Calculated properties

InGaPSb in P222_1 was studied in r2SCAN0, where its computed smallest direct gap equals 1.158 eV. hexagonal GaTe in P63/mmc was studied in HSE06+D3(BJ), where its computed smallest direct gap equals 1.484 eV. Experimentally, GaTe (P63/mmc) has a smallest direct gap of 1.45 eV (film, optical transmission). Within DFT-r2SCAN, bismuth sulphide (Bi2S3) in R-3c (ε_[0001] = +0.8%, uniaxial) is found to have a computed smallest direct gap of 1.543 eV. Measurements on Bi2S3 (Pnma) find a smallest direct gap of 1.7 eV (electrodeposited film). aluminium monoxycarbide (Al2CO) in R-3m (+3% biaxial strain in (11-20), no Poisson relaxation) was studied in DFT-HSE06, where its computed smallest direct gap equals 1.382 eV, its energy relative to the unstrained cell equals 25.54 meV/atom and its mean in-plane stress, positive in tension equals 12.79 GPa. HfZrGe2O8 in I-4m2 was studied in DD-r2SCANH, where its computed smallest direct gap equals 7.439 eV. Within DD-r2SCANH, Cd3ZnS3Te in Pm (+1% biaxial strain in the (010) plane) is found to have a computed smallest direct gap of 2.054 eV. Within vdW-DF3-opt2, BaCaMgTe3 in Cmcm (biaxial ε∥ = -1.5%, (100) plane) is found to have a computed smallest direct gap of 1.430 eV. In3AlP4 in I-42m (biaxial ε∥ = -0.8%, (100) plane) was studied in HISS+SOC, where its computed smallest direct gap equals 2.405 eV. When In3AlP4 (alloy, P63mc) is measured, the band gap is 2.05 eV (nanostructure, 300 K, cathodoluminescence). Within GW (G0W0@HSE06), In2Ga2AlAs5 in R3m is found to have a computed smallest direct gap of 1.072 eV. Mg3ZnO4 in P-6m2 was studied in r2SCANh, where its computed smallest direct gap equals 4.231 eV. Within HISS, In2Al2NP3 in Pmm2 (ε_[010] = -1.5%, uniaxial) is found to have a computed smallest direct gap of 1.307 eV, an energy relative to the unstrained cell of 2.143 meV/atom and a uniaxial stress, positive in tension of -2.351 GPa. Within HISS, Hg4SSe2Te in I-42m is found to have a computed smallest direct gap of 0.207 eV. Within vdW-DF3-opt1, Cu2AlBSe4 in I-4 (ε_[001] = +3%, uniaxial) is found to have a computed smallest direct gap of 1.264 eV. Within DFT-HSE06, B3PAsSb in P3m1 (uniaxial [0001] strain of +1.6%, laterally clamped) is found to have a computed smallest direct gap of 2.298 eV. Cs2K2ZnP2 in R-3m (biaxial ε∥ = -0.75%, (11-20) plane) was studied in DFT-HSE06, where its computed smallest direct gap equals 1.925 eV. AlBN2 in P3m1 (pressure: 2.5 GPa) was studied in WC, where its computed smallest direct gap equals 5.048 eV.